SCAN gives CrTiHfN3 (I4mm) a cell volume per atom of 10.1 Å^3/atom.
PBE+D3 predicts that In4SbAs2P (P-42m) (remark: doubtful) has a Hill-averaged shear modulus GH of 22.83 GPa, an aggregate Young's modulus Y (VRH) of 59.51 GPa, an elastic modulus C11 of 71.23 GPa, an elastic modulus C12 of 39.76 GPa, an elastic modulus C13 of 40.31 GPa and an elastic modulus C33 of 70.47 GPa.
HSE06@PBE predicts that Ga3AlO6 (Cm) (+2% uniaxial strain along [010], other dimensions held) (remark: doubtful: the step to a band edge, which was taken from another method's bands, may not hold here) has a calculated electronic band gap of 4.33 eV. As measured, Al0.5Ga1.5O3 (alloy, monoclinic beta, C2/m) has a band gap of 5.15 eV (film, XPS energy loss onset).
DFT (LDA) predicts that FeIr₂Sn₃ (Cmmm) (at the lattice parameters of FeCo₂Sn₃) has an electronic density of states near the Fermi level (within about 0.2 eV) of 0.869 states/eV per atom, a spin polarisation in the vicinity of the Fermi level of -65.55 % and a maximum site-projected spin moment of 1.175 μ_B.
DFT-PBEsol predicts that AuGaSeTe (I2₁2₁2₁) has a cell volume per atom of 26.8 Å^3/atom.
HSE06@PBE gives InAlO₃ (I4/mcm) (at the lattice parameters of LaAlO₃) a calculated electronic band gap of 1.43 eV.
DFT (LDA) gives Pb₂AlNbO₆ (Pmm2) a hole effective mass (harmonic mean over directions) of 0.435 m₀.
PET-OMat-S (machine-learned potential) predicts that In3As2Sb (P3m1) has a Hill-averaged shear modulus GH of 19.90 GPa, an aggregate Young's modulus Y (VRH) of 51.58 GPa, an elastic modulus C11 of 70.93 GPa, an elastic modulus C12 of 28.16 GPa, an elastic modulus C13 of 24.69 GPa and an elastic modulus C33 of 82.34 GPa.
DFT-PBEsol gives Sc₃TaO₇ (C222₁) (remark: doubtful) a hole effective mass (harmonic mean over directions) of 1.951 m₀.
CHGNet 0.3.0 (machine-learned potential) gives Cd5SeTe4 (I4/mmm) (at 1 GPa) (remark: doubtful: it relaxed to a cell whose proportions differ from the given one's by over 8%) a cell volume per atom of 29.0 Å^3/atom.
DFT-PBEsol gives CrPtO₂ (C2/m) (biaxially strained by +2% in the (010) plane) an a of 4.930 Å, a lattice constant b of 2.853 Å, a c lattice constant of 6.430 Å, a calculated density of 10.56 g/cm^3, a mean distance to the closest neighbouring atom of 1.981 Å and a minimum first-shell distance around O of 1.963 Å.
DFT-PBE predicts that HfZrO4 (I41/a) (+0.5% uniaxial strain along [001]) has an a of 5.097 Å, a c lattice constant of 10.56 Å, a calculated density of 8.078 g/cm^3, a mean distance to the closest neighbouring atom of 2.063 Å, a minimum first-shell distance around O of 2.059 Å and a longest center-to-vertex distance in the O coordination polyhedron of 2.080 Å.
DFT-PBEsol gives Al₃CuS₃Te₂ (P6̄2m) a calculated electronic band gap of 0.00 eV.
DFT-PBE gives a 2D sheet of ordered InSe₀.₅S₀.₅ a lowest ω_opt(Γ) (< 0 if imaginary) of 36.94 cm⁻¹.
r²SCAN+rVV10 gives TiSeTe (Pm) (at the lattice parameters of MoSeTe) an electronic density of states near the Fermi level (within about 0.4 eV) of 0.400 states/eV per atom.
PBE0@PBE gives AlB3N4 (Imm2) a calculated electronic band gap of 4.63 eV.
DFT-PBEsol gives MgCd₂ZnSe₄ (P3m1) a lowest ω_opt(Γ) (< 0 if imaginary) of 30.19 cm⁻¹.
PET-OMat-S (machine-learned potential) gives Mo₃Ru₅ (Pmm2) a cell volume per atom of 14.5 Å^3/atom.
DFT-r2SCAN gives Cu₂NiSn (Pm) an electronic density of states near the Fermi level (within about 0.2 eV) of 0.424 states/eV per atom.
DFT-HSE06 gives Sr₂TiPbO₆ (P4/mmm) a calculated direct band gap of 2.417 eV.
DFT-PBE gives SnSi7C8 (R3m) a cell volume per atom of 11.2 Å^3/atom.
SevenNet-0 (machine-learned potential) predicts that Zr4CN2 (I4/mmm) has a ΔHf of -1.28 eV per atom.
DFT-PBE gives ZnSiPAs (R3m) (biaxially strained by -3% in the (0001) plane) a cell volume per atom of 20.1 Å^3/atom.
DFT-PBEsol predicts that Mg₄ZrSnO₈ (P2/m) (remark: doubtful) has a hole effective mass (harmonic mean over directions) of 1.443 m₀.